Al4PAs3 (Pmm2)
functional: HSE06
calculated smallest direct gap: 2.134 eV

InGaPAs (Pmm2), -1.5% biaxial strain in the (001) plane
functional: LDA
calculated smallest direct gap: 0.346 eV

orthorhombic V2O5 (Pmmn), +0.5% biaxial strain in the (100) plane
functional: PBE0
calculated smallest direct gap: 4.436 eV
lab value: unstrained V2O5 (Pmmn): smallest direct gap = 2.3 eV (powder, diffuse reflectance)

CdMg2ZnS3Se (Cm), +2.4% biaxial strain in the (001) plane, other dimensions held
functional: r2SCAN
calculated smallest direct gap: 2.402 eV

Li2AsBiO6 (R3)
functional: B3LYP
calculated smallest direct gap: 3.528 eV

full-Heusler NbFe2Al (Fm-3m)
functional: PBEsol
calculated smallest direct gap: 0.226 eV

CdZnS2 (P3m1)
functional: PBE0@PBE
calculated smallest direct gap: 3.200 eV

Pt3S3Te2Se, sheet, +2% biaxial strain in its plane
functional: HSE06
calculated smallest direct gap: 1.928 eV

MgZn2Te3 (P3m1)
functional: r2SCAN0
calculated smallest direct gap: 3.095 eV

BaPbSn2O6 (Amm2)
functional: GW (G0W0@PBE)
calculated smallest direct gap: 3.036 eV

Nb2O5 (I4/mmm)
functional: HSE06@PBE
calculated smallest direct gap: 2.906 eV
lab value: Nb2O5 (orthorhombic T-phase, Pbam): band gap = 3.42 eV (powder, UV-vis spectroscopy)

Ga4Al3As7 (Cm), +2.4% biaxial strain in the (100) plane
functional: HSE06@PBE
calculated smallest direct gap: 1.461 eV

Al4Te2SeS (Pm)
functional: PBE+SOC
calculated smallest direct gap: 1.506 eV

KCu3O2 (R-3m)
functional: PBE+D3(BJ)
calculated smallest direct gap: 1.560 eV

Sc2InGaO6 (P-3m1), +0.75% uniaxial strain along [0001]
functional: r2SCANh
calculated smallest direct gap: 3.337 eV

MgGeNP (P3m1), +2% uniaxial strain along [11-20]
functional: HSE06@PBE
calculated smallest direct gap: 2.724 eV

forsterite (Mg2SiO4) (Pnma), at 7.5 GPa
functional: SCAN
calculated smallest direct gap: 5.956 eV
lab value: Mg2SiO4 (forsterite, Pnma) at ambient pressure: band gap = 8.8 eV (298 K, approximate value)

In3AlN4 (Pm), -1.5% uniaxial strain along [010]
functional: HSE06@PBE
calculated smallest direct gap: 1.194 eV

Cs4HFBr2 (Cmmm)
functional: HSEsol
calculated smallest direct gap: 4.316 eV

BaPbZr2O6 (Pmm2), -1.5% uniaxial strain along [001]
functional: HSE06@PBE
calculated smallest direct gap: 4.891 eV

wurtzite InAs (P63mc)
functional: r2SCAN+D3(BJ)
calculated smallest direct gap: 0.234 eV
lab value: InAs (wurtzite, P63mc): band gap = 0.48 eV (nanostructure, 10 K, polarized photocurrent spectroscopy)

Zn4SeS3 (P-43m), at 10 GPa
functional: HSE06@PBE
calculated smallest direct gap: 3.396 eV

Bi2S3, two-dimensional structure, on the lattice of Bi2Se3
functional: HSE06@PBE
calculated smallest direct gap: 1.913 eV

3R-AgInO2
functional: PBE0@PBE
calculated smallest direct gap: 3.272 eV
lab value: smallest direct gap = 3.0 eV (3-layer polytype, powder, diffuse reflectance)

GeSi3 (P3m1)
functional: PBE0@PBE
calculated smallest direct gap: 1.832 eV

GaAl2Sb3 (P3m1)
functional: PBE+D3
calculated smallest direct gap: 0.470 eV

KAlSTe (Pmm2)
functional: r2SCAN
calculated smallest direct gap: 0.748 eV

Zr3Se2S4 (P-1)
functional: GW (G0W0@PBE)
calculated smallest direct gap: 1.931 eV

RbAuO2 (Cmcm), +2.4% biaxial strain in the (001) plane, other dimensions held
functional: revPBE
calculated smallest direct gap: 1.577 eV

SiSn (R-3m)
functional: GW (G0W0@PBE)
calculated smallest direct gap: 0.903 eV

zinc-blende CdSe (F-43m)
functional: GW (G0W0@LDA)
calculated smallest direct gap: 1.031 eV
lab value: band gap = 1.7 eV (sphalerite, 300 K, direct)

Mg2Hg3S4Se (R3m)
functional: PBEsol
calculated smallest direct gap: 0.485 eV